{"compound": "L21 Pd2ZrAl", "measured": "a = 6.406 Å (polycrystal, powder XRD)", "method": "DFT-HSE06", "a-axis length [Å]": 6.418}
{"compound": "Cs2W3O9(TeO3)", "space_group": "P63", "measured": "a = 7.328, c = 12.408 Å (296 K, diffraction)", "method": "optB88-vdW", "a-axis length [Å]": 7.383, "c lattice constant [Å]": 12.400}
{"compound": "cubic intermetallic ThRh3", "space_group": "Pm-3m, no. 221", "measured": "a = 4.173 Å (diffraction)", "method": "DFT-PBE", "a-axis length [Å]": 4.129}
{"compound": "Ag2VI3O11", "space_group": "Pbca", "method": "revPBE+D3", "a-axis length [Å]": 7.134, "b-axis length [Å]": 35.163, "c lattice constant [Å]": 7.785}